Benchmark for hP16-WB3

Lattice constant a: calculated: r2SCAN meta-GGA 5.181 Å | expt.: 5.199 Å (hexagonal, 300 K, powder X-ray diffraction)
Lattice constant c: calculated: r2SCAN meta-GGA 6.297 Å | expt.: 6.347 Å (hexagonal, 300 K, powder X-ray diffraction)